With DFT-r2SCAN, we obtain for ZnFrF₃ in Pm3̄m, no. 221 a formation energy from the elements of -2.67 eV per atom.

Calculations on AgPdTi in I4mm, no. 107 with DFT-r2SCAN yield a formation energy from the elements of -0.34 eV per atom.

With DFT-r2SCAN, we obtain for LaAcInN3 in P21/m a formation energy from the elements of -1.00 eV per atom.

With DFT-r2SCAN, we obtain for MoTiHgO₆ in P3, no. 143 a formation energy from the elements of -2.09 eV per atom.

With DFT-r2SCAN, we obtain for BiPt₂Ca₅ in I4/mcm, no. 140 a formation energy from the elements of -0.93 eV per atom.

Calculations on MnBa₂TeSe₂ in Pnma, no. 62 with r2SCAN+rVV10 yield a formation energy from the elements of -1.84 eV per atom.

With DFT-r2SCAN, we obtain for MoFeRh14 in P4/mmm a formation energy from the elements of -0.08 eV per atom.

Calculations on PtC₁₀N₂H₁₀Cl₄ in C2/m, no. 12 with r2SCAN+rVV10 yield a formation energy from the elements of -0.23 eV per atom.

With DFT-r2SCAN, we obtain for RhZr₄Sc in C2/m, no. 12 a formation energy from the elements of -0.26 eV per atom.

With DFT-r2SCAN, we obtain for GaY₃N₂ in P6₃/mmc, no. 194 a formation energy from the elements of -1.44 eV per atom.

With r2SCAN+rVV10, we obtain for Cs3CaMg2Cl9 in P-3m1 a formation energy from the elements of -2.46 eV per atom.

With DFT-r2SCAN, we obtain for Zn₈Au₃Sr₃ in C2/m, no. 12 a formation energy from the elements of -0.41 eV per atom.

With DFT-r2SCAN, we obtain for VLuO₄ in P4/nbm, no. 125 a formation energy from the elements of -3.17 eV per atom.

With r2SCAN+rVV10, we obtain for Gd6NiCl10 in P-1 a formation energy from the elements of -2.18 eV per atom.

With DFT-r2SCAN, we obtain for Al₂FeSc₆ in P6̄2m, no. 189 a formation energy from the elements of -0.21 eV per atom.

With DFT-r2SCAN, we obtain for Pd₃Ge in Cmcm, no. 63 a formation energy from the elements of -0.41 eV per atom.

With r2SCAN+rVV10, we obtain for Zn₂P₂Se₆ in C2/m, no. 12 a formation energy from the elements of -0.38 eV per atom.

With DFT-r2SCAN, we obtain for Ni₉FeSi₂ in P4/mmm, no. 123 a formation energy from the elements of -0.32 eV per atom.

Calculations on AlZr₄C₂S in P6̄m2, no. 187 with DFT-r2SCAN yield a formation energy from the elements of -1.15 eV per atom.

With DFT-r2SCAN, we obtain for TaVGaC in P63mc a formation energy from the elements of -0.56 eV per atom.

Calculations on YTlSeS in P6₃mc, no. 186 with r2SCAN+rVV10 yield a formation energy from the elements of -1.67 eV per atom.

Calculations on NpSc₂Cs₃Te₆ in C2/m, no. 12 with r2SCAN+rVV10 yield a formation energy from the elements of -1.46 eV per atom.

With r2SCAN+rVV10, we obtain for BiAu₂Sr₂ in P4/mbm, no. 127 a formation energy from the elements of -0.80 eV per atom.

With DFT-r2SCAN, we obtain for Hf₄FeS₈ in C2/m, no. 12 a formation energy from the elements of -1.61 eV per atom.

With DFT-r2SCAN, we obtain for ScMgCu4Ga2 in P4/mmm a formation energy from the elements of -0.25 eV per atom.

With DFT-r2SCAN, we obtain for In₄Co₅Fe in P4/mmm, no. 123 a formation energy from the elements of 0.12 eV per atom.

Calculations on MnCoTlSe₃ in P2₁/m, no. 11 with DFT-r2SCAN yield a formation energy from the elements of -0.53 eV per atom.

With DFT-r2SCAN, we obtain for PuBaKO₄ in I4mm, no. 107 a formation energy from the elements of -2.87 eV per atom.

Calculations on IrOsGd₂P₂O₂ in P4̄m2, no. 115 with DFT-r2SCAN yield a formation energy from the elements of -2.12 eV per atom.

Calculations on PuCu₂Br₆ in P2₁/c, no. 14 with r2SCAN+U+rVV10 yield a formation energy from the elements of -1.12 eV per atom.

Calculations on Ga₂S₃ in P6₁22, no. 178 with DFT-r2SCAN yield a formation energy from the elements of -0.78 eV per atom. In the lab, Ga2S3 (Cc) shows a formation enthalpy of -516 kJ/mol (298 K, thermochemical tables).

With r2SCAN+rVV10, we obtain for C₁₂H₂₀Cl₂PtS₂ in P2₁/c, no. 14 a formation energy from the elements of -0.19 eV per atom.